Calculated properties

NbMo₃Te₈ (space group P6̄m2) by vdW-DF-cx (remark: doubtful) → density of states within about 0.4 eV of the Fermi energy 0.280 states/eV per atom
AuIn (space group P3m1), -3% biaxial strain in the (0001) plane, other dimensions held by PBE → density of states within about 0.4 eV of the Fermi energy 0.330 states/eV per atom, elastic strain energy 12.75 meV atom⁻¹, mean in-plane stress σ∥ (positive = tensile) -3.200 GPa
CuO₂ (space group Fd3̄m), +2% biaxial strain in the (001) plane by PBE → density of states within about 0.4 eV of the Fermi energy 0.763 states/eV per atom, spin polarization near the Fermi level 58.48 %, largest atomic spin magnetic moment 0.308 μB, elastic strain energy 0.863 meV atom⁻¹, mean in-plane stress σ∥ (positive = tensile) 1.145 GPa
ZrFe₆Ge₆ (space group P6/mmm), -1.2% biaxial strain in the (11-20) plane by LDA (VWN) → density of states within about 0.4 eV of the Fermi energy 1.085 states/eV per atom, spin polarization near the Fermi level -37.22 %, largest atomic spin magnetic moment 1.429 μB; vs measured: unstrained ZrFe6Ge6 (P6/mmm): ordered moment = 1.96 μB (for Fe, 2 K, powder neutron diffraction)
IrNi3Si8 (space group R-3m), -1.2% biaxial strain in the (0001) plane by rev-vdW-DF2 → density of states within about 0.4 eV of the Fermi energy 0.261 states/eV per atom
TaVSn2S6TeSe (space group P3m1), +0.8% biaxial strain in the (0001) plane by r2SCAN → density of states within about 0.4 eV of the Fermi energy 0.336 states/eV per atom, spin polarization near the Fermi level 34.93 %, largest atomic spin magnetic moment 1.424 μB
ZnCdGeO₃ (space group P4mm) by r2SCAN+rVV10 → density of states within about 0.4 eV of the Fermi energy 0.118 states/eV per atom
LaIn₆ (space group P4/nbm) by PBEsol → density of states within about 0.4 eV of the Fermi energy 0.275 states/eV per atom
Li2PdO2 (space group C2/m) by LDA → density of states within about 0.4 eV of the Fermi energy 0.525 states/eV per atom
Pb₂SnHgTe₄ (space group Imm2) by BLYP (remark: doubtful) → density of states within about 0.4 eV of the Fermi energy 0.255 states/eV per atom
Rh₅B₄ (space group P6₃/mmc) by AM05 → density of states within about 0.4 eV of the Fermi energy 0.329 states/eV per atom
Au2In6Sn (space group P-3m1) by PBEsol (remark: doubtful) → density of states within about 0.4 eV of the Fermi energy 0.330 states/eV per atom